Simulation summary

HSE06 hybrid DFT gives NaAl2S3I in Cm, No. 8 a V/N of 26.8 Å3/atom.
optB86b-vdW gives FeSi-type PtAl a calculated band gap of 0.00 eV. Measurements on PtAl (P213) find a band gap of 0 eV (cubic chiral B20 (FeSi type), metallic, no gap).
MS-PBEl predicts that Pb7S3Se3Te in R3m, No. 160 (biaxially strained by -2% in the (0001) plane) has a calculated minimum vertical band gap of 0.496 eV.
r2SCANh predicts that ScSbTe3 in Cmc21, No. 36 has a calculated band gap of 1.17 eV.
TASK gives Ba2LaRuO6 in R-3, No. 148 (-1.6% [1-100] uniaxial strain) a magnetic moment of 0.30 μ_B/atom.
MN12-SX predicts that Zr2Hf2C3N in R-3m, No. 166 has a DOS near E_F (about ±0.2 eV) of 0.120 states/eV per atom.
DFT (PBEsol) predicts that ordered Hf0.25Zr0.75Se2 in P-4m2, No. 115 has a calculated band gap of 0.26 eV.
r2SCAN meta-GGA gives Na2Mn3Cl8 in R-3m, No. 166 (magnetic ordering: UUD) a calculated band gap of 3.22 eV.
HSE06+D3(BJ) predicts that C27H22N2O in P-1, No. 2 (at a pressure of 2 GPa) has a CBM effective mass of 1.87 m₀.
r2SCAN+rVV10 predicts that NiOBr in Pmmn, No. 59 has a magnetic moment of 0.33 μ_B/atom.
TM gives Ni3In2 in P-3m1, No. 164 a V/N of 15.2 Å3/atom.
DFT (PBEsol) predicts that RbLiPb2S3 in Cm, No. 8 has a harmonic mean of the directional hole effective masses of 2.027 m₀.
r2SCAN meta-GGA predicts that MnNi7 in R-3m (on the lattice of MnPd7) has a magnetic moment of 0.62 μ_B/atom.
DFT (PBEsol) gives Cr7Pb in I4/mmm, No. 139 (remark: doubtful) an aggregate shear-wave velocity V_S of 3.243 km s⁻¹ and a θ_D from elastic constants of 457.4 K.
DFT (PBEsol) predicts that SrIr3Ga2 in P6/mmm (+3.38% shear strain between [1-100] and [11-20]) (remark: doubtful) has a DOS near E_F (about ±0.2 eV) of 0.528 states/eV per atom.
r2SCAN meta-GGA gives Nb3GeO6 in P6322 (+1.6% biaxial strain in the (0001) plane) an a-axis lattice constant of 5.167 Å, a cell length c of 11.71 Å, a mass density of 5.490 g/cc, a mean NN distance of 2.135 Å, a shortest center-to-vertex distance in the O coordination polyhedron of 2.106 Å and a distance from O to its farthest first-shell neighbor of 2.467 Å.
DFT (PBEsol) predicts that CrGaBr2F in P4/mmm, No. 123 (spins antiparallel between neighbouring (001) planes) has a V/N of 21.3 Å3/atom.
rev-vdW-DF2 gives CuC2N3 in Cmcm, No. 63 ([001] axis strained by +2%, remaining dimensions unchanged) (remark: doubtful) a harmonic mean of the directional hole effective masses of 1.102 m₀.
SevenNet-l3i5+D3(BJ) (machine-learned potential) gives ordered Cu2Zn0.5Hg0.5GeSSe3 in Cm, No. 8 (biaxially strained by +3% in the (001) plane) an E(ε) − E(0) of 11.08 meV/atom and an avg. in-plane stress (+ = tension) of 2.723 GPa.
r2SCAN meta-GGA gives Nb5Ge3 in I4/mcm, No. 140 (at a pressure of 10 GPa) a ΔV/V of -4.592 %.
DFT (PBEsol) gives VTaSe4 in P2/c a compression modulus of 59 GPa.
r2SCAN meta-GGA predicts that SrTl2As2 in R-3m, No. 166 has a formation energy from the elements of -0.54 eV atom⁻¹.
PET-OMat-S (machine-learned potential) gives NiRh2Ti3 in P-3m1 a stiffness matrix element C11 of 215.0 GPa, a stiffness matrix element C12 of 158.6 GPa, a stiffness matrix element C13 of 139.1 GPa, a stiffness matrix element C33 of 240.3 GPa and a stiffness matrix element C44 of -2.23 GPa.
DFT (PBEsol) gives Ca4TiN4 in P-1, No. 2 a harmonic mean of the directional hole effective masses of 1.515 m₀.
LAK gives AuBiOS in Cmme, No. 67 a DOS near E_F (about ±0.2 eV) of 0.021 states/eV per atom.
GW (G₀W₀@HSE06) predicts that CdGeBr4 in C2/m, No. 12 has a calculated minimum vertical band gap of 4.359 eV.
HSE06+D3 predicts that CO2 in Pbcn, No. 60 (at a pressure of 4 GPa) (remark: doubtful) has a harmonic mean of the directional hole effective masses of 2.272 m₀.
DFT (PBEsol) predicts that LaFe2CoC in P4/mmm (remark: without LO-TO splitting) has a highest Γ-point phonon frequency of 509 cm⁻¹.
vdW-DF-cx predicts that ordered Mg0.5Cd0.5CuO2 in Cmmm, No. 65 (remark: doubtful: it includes the strain energy of another functional's geometry) has a formation energy from the elements of -1.28 eV atom⁻¹.
WC gives MoNb2C in Cmcm, No. 63 a calculated band gap of 0.00 eV.
DFT (PBEsol) predicts that β-MoSi2 in P6222, No. 180 has a strong optical absorption onset E_onset at 10 μm⁻¹ of 1.203 eV, a R(589 nm) of 55.11 %, an index of refraction at 589 nm of 5.016, an index of refraction at 193 nm of 2.158 and an optical extinction coefficient at a wavelength of 193 nm of 3.692. When MoSi2 (C11b, I4/mmm) is measured, the refractive index is 5.212 (single crystal, at 1239.8 nm, along c, ellipsometry).
PET-OMAD-S (machine-learned potential) predicts that Y3Pd2Cd4 in C2/m, No. 12 has a V/N of 22.0 Å3/atom.